First-principles data

## Ta2Pd (I4/mcm)
r²SCAN results
calculated band gap: 0.00 eV

## Hf$_{4}$Co$_{2}$NiPt (P$\bar{1}$), superlattice with 2/2 periodicity
r²SCAN results
calculated band gap: 0.00 eV

## NbMoSe$_{4}$ (R3m), superlattice with 1/1 periodicity
HSE06+D3(BJ) results
calculated band gap: 0.00 eV

## GaAlO3 (R3c)
r2SCAN+rVV10 results
calculated band gap: 4.76 eV
measured: GaAlO3 (alloy, R-3c): band gap 6.45 eV (film, XPS energy-loss onset)

## MgCdZnHgSe4 (Pm), 2 + 2 superlattice
MN15 results
calculated band gap: 2.61 eV

## LaZnSi (I4$_{1}$md)
r²SCAN results
calculated band gap: 0.00 eV

## AgAlCl$_{3}$I (P1)
HSE06 results
calculated band gap: 4.66 eV

## K₂CeI₅Br (Cm)
r²SCAN results
calculated band gap: 0.80 eV

## WV$_{4}$Al (F$\bar{4}$3m)
HSE06 results
calculated band gap: 0.00 eV

## PdTeS (P2$_{1}$2$_{1}$2$_{1}$)
r²SCAN results
calculated band gap: 0.00 eV

## Sc$_{2}$Ru (P4/mmm)
r²SCAN results
calculated band gap: 0.00 eV

## BaZrAs$_{2}$ (P6$_{3}$/mmc)
HSE06 results
calculated band gap: 0.00 eV

## Co2PtNi3 (Amm2)
LDA results
calculated band gap: 0.00 eV

## PdRhAl$_{4}$ (P4/nmm), superlattice with 2/2 periodicity
HSE06 results
calculated band gap: 0.00 eV

## NbW$_{3}$ (Immm)
rev-vdW-DF2 results
calculated band gap: 0.00 eV

## Ti4WRu3 (P4/mmm)
r²SCAN results
calculated band gap: 0.00 eV

## TiTaV$_{2}$Ge$_{2}$ (P4mm)
HSE06 results
calculated band gap: 0.00 eV

## ScRh2NiC (P4/mmm)
vdW-DF results
calculated band gap: 0.00 eV

## Sc$_{2}$TaNbN$_{4}$ (P3m1), superlattice with 3/3 periodicity
HSE06 results
calculated band gap: 0.38 eV

## LaSc$_{3}$As$_{4}$ (Cmmm)
rSCAN results
calculated band gap: 0.00 eV

## ZnAsP (R3m)
PBEsol results
calculated band gap: 0.00 eV

## MgMnW₂O₈ (P2, no. 3), 1/1 superlattice
HISS results
remark: not the ground state
calculated band gap: 3.97 eV

## NbAl (P4/mmm)
HSE06 results
calculated band gap: 0.00 eV

## RhAl$_{2}$ (Fm$\bar{3}$m)
MS2 results
calculated band gap: 0.00 eV